Computed values

With DFT (PBE), we obtain for Zn3PbSn2P6 in P-4m2 (-2.4% biaxial strain in the (100) plane) a volume per atom of 22.9 Å³/atom. Calculations on O6PbSrTi2 in I4mm with DFT (PBE) yield a volume per atom of 12.9 Å³/atom. Calculations on ordered GaP0.75As0.25 in P-4m2 (-1.6% biaxial strain in the (001) plane) with GFN1-xTB (tight binding) yield a volume per atom of 22.5 Å³/atom. As measured, YP (Fm-3m) has a volume of 22.57 Å³/atom (diffraction). Calculations on yttrium(III) phosphide (YP) in Fm-3m with DFT (PBE) yield a volume per atom of 22.7 Å³/atom. With PET-OMat-S (machine-learned potential), we obtain for ordered CoGe0.25Si0.75 in Pm a volume per atom of 12.1 Å³/atom. Calculations on Cs4I3PSn in P-6m2 with PBE+D3 yield a volume per atom of 59.0 Å³/atom. Calculations on ScSe2Tl in R-3m with PET-OMAD-S (machine-learned potential) yield a volume per atom of 25.0 Å³/atom. With DFT (PBE), we obtain for CoNi4Al7 in P2/m (at 4 GPa) a volume per atom of 14.3 Å³/atom. When unstrained PbZrO3 (Amm2) is measured, the volume is 14.36 Å³/atom (diffraction). Calculations on PbZrO3 in Amm2 (+1.2% biaxial strain in the (001) plane) with DFT (PBE) yield a volume per atom of 15.2 Å³/atom. With DFT (PBEsol), we obtain for AsIn3Sb2 in P3m1 a volume per atom of 32.5 Å³/atom. Measurements on unstrained WP (Pnma) find a volume of 14.39 Å³/atom (diffraction). With SevenNet-l3i5 (machine-learned potential), we obtain for WP in P-6m2 (-2% uniaxial strain along [11-20]) a volume per atom of 14.3 Å³/atom. Calculations on O2SnZn in P3m1 with DFT (r2SCAN) yield a volume per atom of 16.3 Å³/atom. In experiments on unstrained AuZn (Pm-3m), the volume is 16.23 Å³/atom (diffraction). Calculations on CsCl-type AuZn (+1% biaxial strain in the (001) plane) with AM05 yield a volume per atom of 15.4 Å³/atom. Calculations on O4STa2 in C2/m (at 3 GPa) with DFT (PBEsol) yield a volume per atom of 20.3 Å³/atom. With DFT (r2SCAN), we obtain for BrI2PbRb in Pmmm (at 3 GPa) a volume per atom of 39.2 Å³/atom. With rev-vdW-DF2, we obtain for HfMoS2Te2 in P3m1 a volume per atom of 23.3 Å³/atom. With DFT (PBEsol), we obtain for rubidium graphite (RbC8) in P6/mmm (+1.5% biaxial strain in the (0001) plane) a volume per atom of 13.5 Å³/atom. With DFT (PBEsol), we obtain for C2TiV in P4/mmm a volume per atom of 9.3 Å³/atom. Calculations on InO3Sc in R32 (+0.8% uniaxial strain along [11-20]) with DFT (PBEsol) yield a volume per atom of 12.2 Å³/atom. Calculations on Ag4Al5Cu in P-6m2 (-2.25% uniaxial strain along [0001]) with DFT (PBEsol) yield a volume per atom of 15.6 Å³/atom. Calculations on CoGePtSi in Pm (+3% biaxial strain in the (100) plane) with DFT (PBEsol) yield a volume per atom of 14.2 Å³/atom. Calculations on Al6Ni2PtRh3 in P4mm with AM05 yield a volume per atom of 12.9 Å³/atom. With DFT (PBE), we obtain for AsCaMn2P in P3m1 (at 4 GPa) a volume per atom of 18.5 Å³/atom. Calculations on ordered In0.5Al0.5N in P3m1 with DFT (PBEsol) yield a volume per atom of 12.9 Å³/atom.